Calculated properties

Formula  Symmetry  System  Theory  Result  observed
rutile GeO2  P42/mnm  temperature: 300, grain: 20  PBEsol  phonon contribution to the thermal conductivity along c at 300 K (Peierls–Boltzmann equation, GGA-PBEsol) 55.28 W m⁻¹ K⁻¹  GeO2 (P42/mnm): thermal conductivity 52.9 W/(m K) (film, 1100 nm, along c, 300 K, time-domain thermoreflectance)
YSi8O  R-3m  temperature: 300  Boltzmann equation in PET-MAD, on a structure that the potential relaxed and DFT didn't  MLIP-BTE ⟨κ_lat⟩ at 300 K 29.65 W m⁻¹ K⁻¹; lattice thermal conductivity (LTC) along the highest-LTC direction, MLFF-based BTE, 300 K 38.11 W m⁻¹ K⁻¹; smallest eigenvalue of κ_lat (ML potential, phonon BTE, T = 300 K) 12.73 W m⁻¹ K⁻¹; κL anisotropy (max/min) at 300 K from the phonon BTE with an ML potential 2.99; direction-averaged LTC in the isotopically pure limit at 300 K (MLP-based phonon BTE) 31.37 W m⁻¹ K⁻¹; average phonon linewidth as a percentage of frequency at 300 K from a BTE calculation with a machine learning potential (MLP) 0.53 %  -
tetragonal vanadium antimonate  I4_1/a, tetragonal  -  r²SCAN  clamped-ion permittivity ε∞ computed with the r2SCAN functional 8.80  -
rhombohedral Li2TiMoO6  R3, rhombohedral  -  r2SCANh  calculated minimum direct band gap 4.02 eV; bandgap calculated with spin–orbit coupling (SOC) 3.80 eV; crystal density 4.24 g/cm^3; energy above the lowest-energy combination of other phases 55 meV atom⁻¹  -
cubic Li11MgSi4  P-43m, cubic  -  r²SCAN  average volume per atom 15.0 A^3/atom  -
rhombohedral Cu3Zn2S5  R3m, rhombohedral  -  r2SCAN, from the optical spectrum  plasma frequency ωp of the free electrons 3.36 eV  -
monoclinic BaSr2HgHf2Zr2O12  C2, monoclinic  -  r²SCAN  E_form -3.29 eV per atom  -
tetragonal CsMnP  P4/nmm, tetragonal  -  r2SCAN+rVV10  max. atomic moment 3.88 μB; saturation magnetic polarisation Js 0.00 T; min(E_non-FM) − EFM -465 meV per magnetic atom  ordered moment 3.55 μB (powder, for Mn, 5 K, neutron diffraction)
rhombohedral CaNd6Sc7Te14  R-3, rhombohedral  wavelength: 633, thickness: 10  r²SCAN  CIELAB b* -13; C* value in CIELAB colour space 24; solar absorptivity of a planar surface 52 %; visible light transmittance of a film 10 nm thick 78 %; spectral width of the hyperbolic region 0.00 eV; polarization contrast in reflectance at 633 nm 2 points  -
rhombohedral Hg3IrO6(10-11) surface  R-3, rhombohedral  -  r²SCAN  surface energy per unit area 0.50 J m⁻²  -
Y2MgCS2  P-3m1  -  HSE06  calculated minimum direct band gap 1.41 eV; crystal density 4.16 g/cm^3; energy above the lowest-energy combination of other phases 22 meV atom⁻¹  -
Ti2TaGaH  P4/mmm  (100) surface  r²SCAN  surface energy per unit area 1.96 J m⁻²  -